According to DD-RSH-CAM, cubic Ag3PO4 has a theoretical DD-RSH-CAM band gap of 3.15 eV.

According to r2SCAN meta-GGA, a (0001)-oriented surface of Zr6CN2 in No. 162 has a specific surface energy of 1.71 J/m^2.

At the r2SCAN+U level, TmCu4Al7O16 in No. 10 (remark: 4f moments left out) shows a maximum on-site magnetic moment of 0.74 μB, a μ_0M_s of 0.00 T and an energy gain of the FM state over the most stable alternative spin configuration of -3 meV per magnetic atom.

According to r2SCAN meta-GGA, a (101)-oriented surface of NiRu5Al6 in No. 71 (spin-restricted) has a work function Φ of 4.35 eV.

According to RPBE, a (10-11)-oriented surface of PuSi2 in No. 191 has an energy of hydrogen adsorption with the revised Perdew–Burke–Ernzerhof (RPBE) functional of -0.03 eV.

According to HSE06 hybrid DFT, K2MgMo2O8·2H2O in No. 2 has a theoretical direct band gap of 5.96 eV.

According to r2SCAN meta-GGA, a (111)-oriented surface of Mg4ZrN4 in No. 2 has a specific surface energy of 1.42 J/m^2.

According to r2SCAN meta-GGA, the (023) surface of Nb4GaC2 in Cmcm has a work function Φ of 3.73 eV.

According to r2SCAN+rVV10, PtHg7As16 in No. 2 has a net spin moment of 0.00 Bohr magnetons per atom.

According to r2SCANh, Ca8In15SbO32 in No. 8 (spin-restricted) has a V/N of 14.2 Å3/atom.

According to the study of adsorption in HSE06 (starting from r2SCAN+rVV10's structures), the (10-1) surface of BiScSe3 in P21/m has an Ead of O using HSE06 of 1.44 eV, an Ead of S using HSE06 of 0.72 eV and an E_ads(O) − E_ads(S) (HSE06) of 0.73 eV.

According to r2SCAN meta-GGA, a (111)-oriented surface of TiTaSi in No. 69 (remark: on (111), O next to Ti, H to Ta and Ti) has an Ea(H2O* dissociation, r2SCAN) of 0.27 eV, a transition-state (TS) energy for H2O splitting at the r2SCAN level of -0.854 eV and a r²SCAN co-adsorption energy of adjacent H2O fragments of -2.48 eV.

According to r2SCAN meta-GGA, L12 Pt3Cu in Pm-3m has a V/N of 14.4 Å3/atom.

Measurements on NiTe2 (P-3m1) find a bulk modulus of 53.3 GPa (synchrotron powder XRD at room temperature). According to r2SCAN+rVV10, 1T-NiTe2 in P-3m1 has a bulk elastic modulus of 55 GPa.

According to r2SCAN+D4, HfBi in P4/nmm has a V/N of 26.8 Å3/atom.

At the r2SCAN+U level, BaV8O16 in P-1 shows a bulk elastic modulus of 143 GPa.

According to r2SCAN meta-GGA, a neutral vacant ruthenium site (Va_{Ru}) in WRu3 in No. 194 has a M_tot(with vacancy) − M_tot(pristine) of 0.00 μB.

At the r2SCAN+rVV10 level, LuAgS2 in No. 141 shows a theoretical VBM–CBM gap of 1.20 eV.

According to r2SCAN+D4, Nb5S2 in No. 139 has a G-modulus of 35 GPa and a Young's modulus of 93 GPa.

According to the study of adsorption in HSE06+D4 (starting from r2SCAN's structures), a (11-21)-oriented surface of Sc3Au2Hg3 in No. 189 (remark: on one of two sides that nearly tie) has a ΔE_ads of O (HSE06-D4) of -2.28 eV.

At the r2SCAN meta-GGA level, Mg2SiSe4 in No. 82 shows a crystal density of 3.64 g/cm3, an energy above the convex hull of competing phases of 61 meV/atom and a cohesive energy of the solid of 3.63 eV atom⁻¹.

According to r2SCAN meta-GGA, Cu10Hg3Cd2Sn5S20 in No. 5 has a crystal density of 5.26 g/cm3, an energy above the convex hull of competing phases of 8 meV/atom and a cohesive energy of the solid of 3.39 eV atom⁻¹.

According to HSE06 (on a learned potential's structures, which DFT didn't relax again where its forces were small, with any size correction from that potential's own relaxations, and in HSE06's lattice), GaN has an Em (Cu_i, lowest-barrier path, HSE06) of 0.757 eV.

According to the study of doping limits (r2SCAN+rVV10, against HSE06's band edges), Zn2GeSiP4 in I-4 has an E_pin(p-type) − E_VBM of -0.04 eV and an n-type doping limit below the CBM of 0.10 eV.